Formula & Space group & Case & measured & Functional & Remark & Result \\
\hline
monoclinic InGaAlSb2As & C2, No. 5 & - & - & DFT (PBEsol) & doubtful: the gap is so narrow that the bands may be inverted & harmonic average of the effective mass of holes over crystal directions 0.051 m_0 \\
tetragonal strontium disulfide (SrS2) & I4/mcm, No. 140 & - & SrS2 (C2/c): band gap 2.47 eV (nanostructure, diffuse reflectance) & HSE06@PBE & - & calculated largest gap near EF 2.369 eV; calculated occupied-unoccupied gap 2.369 eV \\
2H-silver cobalt oxide(11-20) surface & - & 4.3 Å slab & - & MACE-MPA-0 (machine-learned potential) & - & surface energy 0.86 J m-2 \\
orthorhombic GeSiO4(110) surface & C222_1, No. 20 & 5.1 Å slab & - & DFT (PBE) & - & conduction band minimum below the vacuum level 4.24 eV \\
cubic HfTi3N4 & Pm-3m, No. 221 & - & - & DFT-LDA & - & cell volume per atom 9.7 Å3/atom \\
hexagonal tungsten mononitride (WN) & P6_3mc, No. 186 & (10-10) face, 5.0 Å slab & - & DFT (PBE) & doubtful: it includes the strain energy of another functional's geometry & surface energy 0.94 J m-2 \\
rock-salt KCl & - & K-site Rb, 1 in 16 & - & PW91 & doubtful: it includes the strain energy of another functional's geometry & substitutional energy 0.06 eV \\
defect chalcopyrite cadmium indium selenide & - & neutral In-on-Cd antisite defect (In_Cd), 35-atom cell, chemical potentials of the pure elements & - & rVV10 & doubtful: it includes the strain energy of another functional's geometry & ΔEf 0.63 eV \\
TiW3 & C2/m & - & - & DFT (r2SCAN) & - & lattice parameter a 9.532 Å; lattice constant b 4.468 Å; lattice constant c 6.346 Å; ρ 15.63 g cm⁻³; mean nearest-neighbour distance 2.714 Å; lattice angle β of the conventional cell 109.5 ° \\
InSc5N5Sb & P3m1 & Mg substituting for Sc (site 5 of 5), 1 in 15 & - & DFT (PBE) & doubtful: it includes the strain energy of another functional's geometry & substitutional energy 2.57 eV \\
L10 NiFe(101) surface & P4/mmm, No. 123 & 12.1 Å slab & - & EAM (force field) & - & surface energy 1.76 J m-2 \\
gallium(II) sulfide (GaS) & - & 2D sheet & - & PW91 & - & conduction band minimum below the vacuum level 4.00 eV \\
AlGa3TeSeS2 & - & 2D sheet & - & MACE-MPA-0 (machine-learned potential) & - & average in-plane Young's modulus of the sheet 53.73 N/m; enthalpy of mixing from the two-dimensional end members Ga4TeSeS2 and Al4TeSeS2 of the same structure type -40.37 meV per atom \\
monoclinic Sc2Ta2AlGa3Si4 & C2, No. 5 & - & - & DFT (PBEsol) & - & calculated energy band gap 0.00 eV \\
face-centered cubic palladium & - & substitutional Ni impurity (Ni_Pd), 1 out of 27 & - & optB88-vdW & doubtful: it includes the strain energy of another functional's geometry & substitutional energy 0.24 eV \\
hexagonal SrAlSi & P-6m2, No. 187 & - & - & MACE-MPA-0 (machine-learned potential) & - & cell volume per atom 24.6 Å3/atom \\
monoclinic AlIn2Ga2P3As2 & Cm, No. 8 & - & - & DFT (PBE) & - & formation energy -0.35 eV atom⁻¹ \\
rhombohedral NaLiNb2O6 & R3, No. 146 & Hg atom occupying a Na lattice site (Hg_Na), 1 out of 4 & - & DFT (PBEsol) & - & lattice parameter a 5.385 Å; lattice constant c 13.85 Å; average distance from the impurity site to the 6 nearest atoms 2.600 Å; change in average atomic volume 1.907 % \\
monoclinic InSe & C2/m & sheet, 1 layer & InSe (layered, R3m): electron affinity 4.45 eV (few layers) & HSE06@PBE & - & conduction band minimum below the vacuum level 3.44 eV \\
monoclinic YLuTa2O8 & P2, No. 3 & - & - & DFT (r2SCAN) & doubtful: it includes the strain energy of another functional's geometry & alloy formation enthalpy from the P2/c parent compounds YTaO4 and LuTaO4 0.658 meV per atom \\
Ag2Cu3Se4 & P-43m & neutral Cu-on-Ag antisite (site 2 of 2), 36-atom cell, from the pure elements & - & DFT (PBE) & doubtful: it includes the strain energy of another functional's geometry & ΔEf -0.99 eV \\
LiSiNO & Pca21 & neutral N vacancy, 32-atom cell, from the pure elements & - & DFT (PBE) & - & ΔEf 5.28 eV \\
orthorhombic NaLiCu2O2 & Immm, No. 71 & - & - & DFT (PBEsol) & doubtful: the cell and its end members may not have kept one structure & alloy formation enthalpy from the I4/mmm parent compounds LiCuO and NaCuO 46.28 meV per atom \\
orthorhombic tantala (Ta2O5) & Cmmm, No. 65 & (010) face, 6.6 Å slab & - & DFT (PBEsol) & doubtful: it includes the strain energy of another functional's geometry & surface energy 0.81 J m-2 \\
CrSbS3 & P3m1 & sheet, 2 layers & bulk CrSbS3 (Pnma): band gap 0.9 eV (resistivity against temperature) & rev-vdW-DF2 & - & calculated energy band gap 0.00 eV \\
antiferrodistortive STO(100) surface & - & 11.1 Å slab & - & SevenNet-0 (machine-learned potential) & - & surface energy 0.88 J m-2 \\
hexagonal Ta2AsP & P-6m2, No. 187 & - & - & DFT (PBEsol) & - & formation energy -0.82 eV atom⁻¹ \\
rhombohedral Al2PSb(11-20) surface & R3m, No. 160 & 4.1 Å slab & - & PW91 & - & VBM depth below vacuum 5.40 eV \\
rhombohedral CdZnS2 & R3m, No. 160 & - & - & HSE06@PBE & - & calculated direct gap Eg,dir 2.306 eV \\
HfTi2 & C2/m & (110) surface, 8.8 Å film & - & PET-OMat-S (machine-learned potential) & - & surface energy 1.71 J m-2 \\
InGaAlN3 & P3m1 & (11-20) surface, 4.9 Å film & - & DFT (PBE) & - & calculated energy band gap 0.74 eV \\
orthorhombic Pb5S4Se & Immm, No. 71 & - & - & HSE06@PBE & - & calculated direct gap Eg,dir 0.815 eV \\